DFT results

DFT (PBE) predicts that a 2D slab of CrCl$_{3}$ has a computed band gap of 1.89 eV.
r2SCAN+D3(BJ) gives CuBr2 [C2/m] a lattice constant a of 7.177 Å, a lattice constant b of 3.459 Å, a lattice constant c of 6.813 Å, a density of 5.027 g/cm³, a mean distance to the nearest neighbour of 2.408 Å and a β of the conventional cell of 119.3 °. As measured, it has a = 7.2, b = 3.5, c = 7 Å (monoclinic layered, quasi-1D chains, 298 K, powder XRD, on the paper's own axes) and a density of 4.77 g/cm³ (monoclinic, 298 K).
DFT (PBE) predicts that MnFeNi$_{2}$ [#123] (-3% equibiaxial strain in (001)) has a density of states within about 0.4 eV of the Fermi level of 0.895 states/eV per atom and a largest spin moment on one atom of 3.007 μB.
DFT (PBE) predicts that Nb$_{5}$Cr$_{4}$Ni$_{4}$Ge [#140] has a lattice constant a of 12.61 Å and a lattice constant c of 4.940 Å.
DFT (PBEsol) predicts that SiPd [#194] has a computed band gap of 0.00 eV. Experiment gives SiPd (B31, Pnma) a band gap of 0 eV (a metal, no gap).
PET-MAD-S 1.6 (machine-learned potential) predicts that Al$_{4}$SbPAs$_{2}$ [#6] (+1.5% strain along the [001] axis, no transverse cell relaxation) has a lowest optical phonon at the zone centre (negative if imaginary) of 60.47 cm⁻¹.
PBE+U predicts that Na4CrFe3O8 [P-1] has a volume of 10.9 Å³/atom.
DFT (PBE) gives SrAs$_{2}$O$_{6}$ [#162] (at the lattice parameters of CaAs$_{2}$O$_{6}$) a bulk modulus of 153 GPa.